ZnSnP2 [P-4m2]
functional: HSE06
calculated energy gap: 1.32 eV
lab value: ZnSnP2 (chalcopyrite, I-42d): band gap = 1.45 eV

Ti2CoRu2Si [P-3m1]
functional: r2SCAN
calculated energy gap: 0.00 eV

tetragonal TlInSe2 [I4/mcm]
functional: an optimally tuned hybrid with spin-orbit coupling
calculated energy gap: 1.20 eV
lab value: band gap = 1.22 eV (single crystal, 300 K, indirect)

orthorhombic ScGaO3 [Pnma]
functional: HSE06 with spin-orbit coupling
calculated energy gap: 5.39 eV

tetragonal Zn4PS2Br [I-4]
functional: HSE06
calculated energy gap: 3.03 eV

orthorhombic Ni3CuZn4 [Pmm2]
functional: r2SCAN
calculated energy gap: 0.00 eV

triclinic Ca6La14BeSn7O42 [P1]
functional: HSE06
calculated energy gap: 5.57 eV

IrSi2 [P4/mbm]
functional: HSE06
calculated energy gap: 0.00 eV

ThAgAsO [P4/nmm]
functional: r2SCAN
calculated energy gap: 0.22 eV

trigonal ZnHfN2 [P3m1]
functional: HSE06
calculated energy gap: 3.36 eV

orthorhombic CaIn2Se4 [Fddd]
functional: HSE06+D3
calculated energy gap: 2.55 eV

tetragonal KInSe2 [I4/mcm]
functional: HSE06
calculated energy gap: 2.64 eV
lab value: KInSe2 (C2/c): band gap = 2.71 eV (film, UV/visible spectroscopy)

InAlAs2 [Pca21]
functional: HSE06
calculated energy gap: 1.60 eV

Cs2BaSrI6 [P21/c]
functional: HSE06
calculated energy gap: 5.12 eV

hexagonal TaW7C8 [P-6m2]
functional: r2SCAN
calculated energy gap: 0.00 eV

TiV4MnRu2 [P4/mmm]
functional: r2SCAN
calculated energy gap: 0.00 eV

hexagonal BaLaBeO3F [P-6m2]
functional: HSE06
calculated energy gap: 3.91 eV

orthorhombic GaSn2Br5 [Cmcm]
functional: r2SCAN
calculated energy gap: 1.92 eV

cubic Mg2Sn3Se8 [P213]
functional: HSE06
calculated energy gap: 1.39 eV

tetragonal Cs2MgI2Br2 [I4/mmm]
functional: HSE06
calculated energy gap: 3.95 eV

SrGa2Si2O8 [C2/c]
functional: HSE06
calculated energy gap: 5.86 eV

Mg6GeO8 [Cmmm]
functional: HSE06
calculated energy gap: 6.05 eV

rhombohedral ordered CdTe0.125S1.875 [R3]
functional: HSE06
calculated energy gap: 1.98 eV

rhombohedral FeAlO3 [R-3]
functional: HSE06
calculated energy gap: 3.49 eV

RbBa4O4 [I4/m]
functional: r2SCAN
calculated energy gap: 0.00 eV

monoclinic Li31MnO8SeCl15 [Cm]
functional: HSE06
calculated energy gap: 4.63 eV

monoclinic Au7In8SbSe16 [Pm]
functional: HSEsol
calculated energy gap: 1.67 eV

orthorhombic Ti7Sn16TeO48 [Cmmm]
functional: HSEsol
calculated energy gap: 1.82 eV

Ra2CaH2O2 [I4/mmm]
functional: HSE06
calculated energy gap: 4.10 eV

monoclinic Cs6OTe [P21/m]
functional: r2SCAN+rVV10
calculated energy gap: 0.00 eV

Y6Nb3C8 [P-31m]
functional: r2SCAN
calculated energy gap: 0.00 eV

La4Ni3O12 [C2/m]
functional: HSE06
calculated energy gap: 1.87 eV